Simulation summary

Li2NbTaO6 (R3) / LDA / average volume per atom: 11 Å³/atom
GeSi5N8 (R-3m), at 3 GPa / AM05 (remark: doubtful) / orientationally averaged effective hole mass (harmonic average): 0.994 m_e
tetragonal BaGeF4 (P4/nmm) / rev-vdW-DF2 / theoretical VBM–CBM gap: 4.0 eV
hexagonal MoTaSb2Cl2 (P-6m2) / WC / density of states within about 0.2 eV of the Fermi energy: 0.589 states/eV per atom
tetragonal Co-Al compound CoAl3 (P4/mmm), ε_[100] = -1.2%, uniaxial / EAM (force field) / energy relative to the unstrained structure: 0.750 meV/atom / uniaxial stress (tension positive): -1.319 GPa
SiGe (Amm2) / GFN1-xTB (tight binding) (remark: without LO-TO splitting) / highest-frequency Γ mode without LO–TO splitting: 407 cm^-1 [observed: Si0.5Ge0.5 (diamond-type random alloy, Fd-3m): highest zone-centre phonon 490 cm⁻¹ (film, 300 K, Raman scattering)]
orthorhombic SiGeO4 (Cmmm), keeping the TiGeO4 lattice / PBE / mean nearest-neighbour distance: 1.900 angstrom / ⟨dNN⟩ (Si site, 6-fold coordination): 1.900 angstrom
Co3Pd2 (C2/m) / MACE-MPA-0 (machine-learned potential) / lowest Γ-point phonon frequency excluding acoustic modes (imaginary reported as negative): 120.7 cm^-1
monoclinic tungsten molybdenum silicide W3MoSi8 (C2/m) / MACE-MPA-0 (machine-learned potential) / lowest Γ-point phonon frequency excluding acoustic modes (imaginary reported as negative): 116.4 cm^-1
monoclinic titanium tungsten oxide TiWO5 (Pm), at a pressure of 2.5 GPa / MACE-MPA-0 (machine-learned potential) / average volume per atom: 12 Å³/atom
tetragonal ZGP (I-42d), keeping the CdGeP2 lattice / PBE / CBM effective mass: 0.06 m_e
ScAs (Fm-3m), on the lattice of ScSb / PET-OMAD-S (machine-learned potential) / bulk modulus B0: 37 GPa
orthorhombic tungsten titanium germanide WTiGe2 (Pmm2), ε_[001] = -2.25%, uniaxial / r²SCAN / density of states within about 0.2 eV of the Fermi energy: 0.396 states/eV per atom / average Fermi velocity: 6.312 10⁵ m/s / energy relative to the unstrained structure: 4.382 meV/atom / uniaxial stress (tension positive): -3.917 GPa
tetragonal scandium aluminum indium nitride Sc8AlInN10 (P4/m) / PBEsol / length of lattice vector a: 7.049 angstrom / c: 4.468 angstrom / density ρ: 4.799 g/cm³ / mean nearest-neighbour distance: 2.175 angstrom / smallest first-neighbour distance of scandium: 2.154 angstrom / distance from scandium to the furthest atom in its first coordination sphere: 2.304 angstrom
PtNi3Ge2Si2 (Pm) / PET-OMat-S (machine-learned potential) (remark: without LO-TO splitting) / highest-frequency Γ mode without LO–TO splitting: 402 cm^-1
MoZr2TiSi8 (Amm2) / PBEsol / density of states within about 0.4 eV of the Fermi energy: 0.452 states/eV per atom
rhombohedral bismuth aluminum oxide BiAl3O6 (R3) / PBE / average volume per atom: 10 Å³/atom
trigonal silver lead oxide Ag5Pb2O6 (P-31m) / LDA / E_f: -0.7 eV/atom
rhombohedral iron palladium (R-3m), at a pressure of 3 GPa / PBEsol / length of lattice vector a: 2.662 angstrom / c: 12.84 angstrom / density ρ: 10.26 g/cm³ / mean nearest-neighbour distance: 2.634 angstrom / ⟨dNN⟩ (Fe site, 12-fold coordination): 2.648 angstrom
tetragonal RuNb3CN2 (I4mm), at a pressure of 6 GPa / PBEsol / density of states within about 0.2 eV of the Fermi energy: 0.551 states/eV per atom
orthorhombic zirconium hafnium tantalum germanide Zr2HfTaGe4 (Pmmm), (010) plane strained biaxially by +1%, remaining dimensions unchanged / optB88-vdW / theoretical VBM–CBM gap: 0.0 eV
tetragonal copper manganese antimonide CuMnSb (I-4m2), under biaxial strain of -1% in the (100) plane / rev-vdW-DF2 (remark: doubtful: the average over energy may be far from the value at the Fermi level itself, and can even change the other way) / density of states within about 0.4 eV of the Fermi energy: 0.427 states/eV per atom
orthorhombic V3GeN (Cmcm) / LDA / density of states within about 0.2 eV of the Fermi energy: 0.777 states/eV per atom
B2 TiRu (Pm-3m), +2.4% uniaxial strain along [110], other dimensions held / PW91 / density of states within about 0.2 eV of the Fermi energy: 0.266 states/eV per atom / average Fermi velocity: 6.765 10⁵ m/s / energy relative to the unstrained structure: 7.201 meV/atom / uniaxial stress (tension positive): 7.734 GPa